With MACE-MPA-0 (machine-learned potential), we obtain for Bi$_{2}$ScFeO$_{6}$ (space group Cm) (remark: without LO-TO splitting) a highest optical phonon frequency at Γ of 614 cm⁻¹.
With DFT-r2SCAN, we obtain for a free-standing 2D crystal of ordered WS$_{0.5}$Se$_{1.5}$ (remark: doubtful) an E$_{vac}$ − E$_{VBM}$ of 5.60 eV.
Calculations on YTi$_{2}$TaO$_{8}$ (space group I$\bar{4}$m2) with r2SCAN+rVV10 (remark: doubtful: it includes the strain energy of another functional's geometry) yield a formation enthalpy of -3.34 eV per atom.
Calculations on ordered PbGe$_{0.5}$Sn$_{0.5}$ (space group R3m) with DFT-PBEsol yield a volume per atom of 34.8 Å^3/atom.
Measurements on ScAlO3 (Pnma) find a bulk modulus of 218 GPa (isothermal equation of state from diffraction to 5.2 GPa). Calculations on ScAlO3 (space group Pm-3m) with MACE-MPA-0 (machine-learned potential) yield a compression modulus of 216 GPa.
Calculations on ordered Sn$_{0.5}$Ge$_{0.1}$Si$_{0.4}$ (space group Imm2) with PET-OMat-S (machine-learned potential) yield a lowest optical phonon frequency at Γ (imaginary shown as negative) of 53.02 cm⁻¹.
With DFT-PBE, we obtain for Co$_{3}$NiSi$_{8}$ (space group C2/m) (-1.5% biaxial strain in the (100) plane) a D(E) averaged from about 0.4 eV below to about 0.4 eV above E$_{F}$ of 0.273 states/eV per atom, an energy relative to the unstrained structure of 6.082 meV/atom and an average in-plane stress (σ$_{xx}$ + σ$_{yy}$)/2 (tensile > 0) of -4.831 GPa.
Calculations on a free-standing 2D crystal of cupric fluoride with RPBE+D3 yield a largest atomic spin magnetic moment of 0.000 μ_B.
With DFT-PBEsol, we obtain for cubic perovskite cadmium zirconate a formation enthalpy of -2.17 eV per atom.
With PBEsol+D3(BJ), we obtain for BeCd4Se2Te3 (space group Cm) (+2% uniaxial strain along [001]) a computed band-gap energy of 0.47 eV.
With LAK, we obtain for Hf4Se7Te (space group Cm) (remark: doubtful) an average electron effective mass of 0.41 m0.
Calculations on SnPbSeTe (space group P4/mmm) with DFT-PBE yield a computed band-gap energy of 0.00 eV.
With DFT-PBE, we obtain for ordered Mo$_{0.5}$W$_{0.5}$AlN$_{2}$ (space group P3m1) a D(E) averaged from about 0.4 eV below to about 0.4 eV above E$_{F}$ of 0.584 states/eV per atom.
Calculations on NaMgSb (space group P4/nmm) with DFT-PBE yield a computed lowest direct bandgap of 1.131 eV.
With DFT-PBE, we obtain for WPtPd (space group Imm2) (-1.2% biaxial strain in the (001) plane) a D(E) averaged from about 0.2 eV below to about 0.2 eV above E$_{F}$ of 0.555 states/eV per atom and a mean carrier speed at the Fermi energy of 5.136 10⁵ m/s.
With DFT-PBE, we obtain for Ba3HfSn2O9 (space group Cmmm) an average electron effective mass of 0.27 m0.
Calculations on Sc$_{2}$AgSn (space group F$\bar{4}$3m) (on the lattice of Li2AgSn) with DFT-PBE yield a D(E) averaged from about 0.2 eV below to about 0.2 eV above E$_{F}$ of 1.847 states/eV per atom, a mean carrier speed at the Fermi energy of 1.454 10⁵ m/s, an unscreened plasma energy averaged over polarisation directions of 3.107 eV and a direction-averaged resistivity scaling figure of merit (ρ$_{0λ}$) of 8.883 10⁻¹⁶ Ω m².
Calculations on B$_{2}$NAs (space group C2/m) with vdW-DF-C09 yield a D(E) averaged from about 0.2 eV below to about 0.2 eV above E$_{F}$ of 0.149 states/eV per atom.
With DFT (LDA), we obtain for NbMn2Al (space group Fm-3m) (spins ferromagnetic) a net magnetic moment μ of 0.50 μB per atom.
Calculations on Hf2ZrS3Se3 (space group P3m1) (+1.5% biaxial strain in the (0001) plane) with r2SCAN+D3(BJ) yield a hole eff. mass (directional harmonic avg.) of 0.295 m0, an energy relative to the unstrained structure of 5.219 meV/atom and an average in-plane stress (σ$_{xx}$ + σ$_{yy}$)/2 (tensile > 0) of 2.325 GPa.
With DFT-PBEsol, we obtain for ScGe$_{2}$TaO$_{6}$ (space group Fm$\bar{3}$m) (at 3 GPa) (remark: doubtful) a hole eff. mass (directional harmonic avg.) of 1.537 m0.
Calculations on LuCo4P4 (space group P42/nmc) with DFT-PBE yield a net magnetic moment μ of 0.00 μB per atom.
Experiment gives Cu2S (α) a formation enthalpy of -79.5 kJ/mol (298.15 K). Calculations on Cu2S (space group Pn-3m) with PET-OMAD-S (machine-learned potential) yield a formation enthalpy of -0.02 eV per atom.
With PET-MAD-S 1.6+D3(BJ) (machine-learned potential), we obtain for NaAgSe (space group P4/nmm) a formation enthalpy of -0.67 eV per atom.
With DFT-r2SCAN, we obtain for PbGe$_{3}$Te$_{4}$ (space group Pm) an average electron effective mass of 0.17 m0.
Calculations on HfTa$_{3}$NbC$_{5}$ (space group Imm2) (-1.5% biaxial strain in the (001) plane) with DFT-PBE yield a maximum first-shell bond length around niobium of 2.244 Å and an out-of-plane strain normal to (001) of 0.883 %.
Calculations on KCu3O2 (space group R-3m) with SevenNet-l3i5 (machine-learned potential) yield a compression modulus of 49 GPa.
With r2SCAN+rVV10, we obtain for Li$_{6}$SiWTe$_{8}$ (space group P$\bar{4}$2m) (+1.6% biaxial strain in the (001) plane) a volume per atom of 34.5 Å^3/atom.
With DFT (LDA), we obtain for ZrTiWC (space group P$\bar{6}$m2) a formation enthalpy of -0.25 eV per atom.
With DFT-PBE, we obtain for LaRu$_{2}$Cd$_{2}$B (space group P4/mmm) (+4.5% biaxial strain in the (001) plane) a D(E) averaged from about 0.2 eV below to about 0.2 eV above E$_{F}$ of 0.502 states/eV per atom.
Calculations on TiSiC2 (space group P3m1) (-1% biaxial strain in the (11-20) plane) with DFT-PBEsol yield a volume per atom of 11.5 Å^3/atom.
When AgLi (Pm-3m) is measured, the volume is 15.90 Å³/atom (diffraction). Calculations on CsCl-type AgLi (space group Pm$\bar{3}$m) with DFT-PBE yield a volume per atom of 16.0 Å^3/atom.